First-principles data

| Compound | Space group | System | experiment | Theory | Remark | Result |
|---|---|---|---|---|---|---|
| ScSnIO6 | P312, no. 149 | biaxial ε_∥ = +1.2%, (0001) plane | - | DFT (r2SCAN) | - | strain normal to the (0001) plane -1.347 % |
| Au2SiS3 | Cc | - | - | DFT (PBEsol) | - | transverse speed of sound in a polycrystal 1.397 km/s; elastic Debye temperature 167.3 K |
| La3P2Te | Immm, no. 71 | - | - | hybrid DFT (HSE06) | - | bulk modulus 71 GPa |
| Rb2Ag2HfS4 | C222 | - | - | DFT (PBEsol) | - | mean electron effective mass 0.35 electron masses |
| TaNb3AsBi3 | Pmm2, no. 25 | +2.4% axial strain along [010] at fixed cross-section | - | r2SCAN+SOC | - | density of states within about 0.2 eV of the Fermi level 0.282 states/eV per atom |
| Sr4Ir4AlGaSi2 | I4mm, no. 107 | - | - | PET-MAD-S 1.6 (machine-learned potential) | - | volume 23.6 Å³ per atom |
| ZrAg5 | P-62m | - | - | DFT (PBEsol) | - | elastic constant C33 200.7 GPa; elastic constant C44 25.98 GPa; Drude plasma energy (mean over directions) 4.658 eV; Drude plasma energy (in the basal plane) 4.952 eV; Drude plasma energy (along c) 4.006 eV; resistivity times mean free path, ρλ (mean over directions) 11.54 10⁻¹⁶ Ω m² |
| Rb5NaS2Te | P4/mmm, no. 123 | - | - | SevenNet-l3i5 (machine-learned potential) | - | volume 50.0 Å³ per atom |
| Rh2CuSi | P4/mmm, no. 123 | - | - | rev-vdW-DF2 | doubtful: it includes the strain energy of another functional's geometry | formation energy -0.38 eV per atom |
| RbC2O2 | C2/m, no. 12 | - | - | DFT (r2SCAN) | doubtful: it relaxed to a cell whose proportions differ from the given one's by over 8% | lowest optical phonon at the zone centre (negative if imaginary) 73.54 cm⁻¹; mean electronic relative permittivity 2.597; long-wavelength refractive index (mean over directions) 1.611 |
| SrGe2Br6 | C2/m, no. 12 | - | - | DFT (LDA) | - | calculated band gap 2.34 eV |
| TiTa3N4 | P-6m2 | on the lattice of TiMo3N4 | - | DFT (r2SCAN) | - | density of states within about 0.2 eV of the Fermi level 0.404 states/eV per atom |
| Hf2VS3Se3 | P3m1 | - | - | HISS | - | calculated band gap 0.20 eV |
| Rb2TeO3 | P321, no. 150 | biaxial ε_∥ = +1.5%, (0001) plane | - | r2SCAN-L | - | calculated smallest direct gap 3.761 eV |
| Cu2CdSiSTe3 | Cm | - | - | SevenNet-0 (machine-learned potential) | - | shear modulus (Hill average) 12.05 GPa; Young's modulus (Hill average) 33.24 GPa; Poisson's ratio (Hill average) 0.379; longitudinal speed of sound in a polycrystal 3.382 km/s; transverse speed of sound in a polycrystal 1.493 km/s; elastic Debye temperature 168.9 K |
| Sr2IrRuFe2Sn4 | C222, no. 21 | - | - | DFT (PBEsol) | - | net magnetic moment 0.38 μB per atom |
| InI | Cmcm | - | a = 4.763, b = 12.781, c = 4.909 Å (diffraction, on the paper's own axes), density 5.32 g/cm³ (orthorhombic, 298 K) | hybrid DFT (HSE06) | - | lattice constant a 4.862 Å; lattice constant b 12.96 Å; lattice constant c 4.901 Å; density 5.199 g/cm³; mean distance to the nearest neighbour 3.231 Å |
| MgLu2IrO6 | R-3, no. 148 | in the MgLu2CoO6 lattice | - | DFT (PBEsol) | without LO-TO splitting | highest zone-center phonon frequency 782 cm⁻¹ |
| SnCl3 | C2/m, no. 12 | 2 GPa | - | r2SCAN+D3(BJ) | doubtful: the cells may differ in a second way, such as a distortion that only some of them made, so their differences needn't come from the stated change | density 3.354 g/cm³; mean distance to the nearest neighbour 2.307 Å; shortest distance from Cl to its first shell of neighbours 2.303 Å; longest distance from Cl to its first shell of neighbours 2.310 Å; change in volume -18.81 % |
| IBr3 | P-1 | - | - | r2SCAN+D3(BJ) | - | lowest optical phonon at the zone centre (negative if imaginary) 39.03 cm⁻¹ |
| VZrS3Se | Cm, no. 8 | - | - | r2SCAN+D3(BJ)-ATM | - | formation energy -1.36 eV per atom |
| Nb2SSe3 | P3m1 | - | - | HSE06+D3(BJ) | - | density of states within about 0.2 eV of the Fermi level 0.704 states/eV per atom |
| ordered InP0.5Sb0.5 | R3m, no. 160 | - | - | DFT (LDA) | - | volume 29.1 Å³ per atom |
| Li2Al | Cmmm | - | - | SG4 | - | density of states within about 0.2 eV of the Fermi level 0.279 states/eV per atom |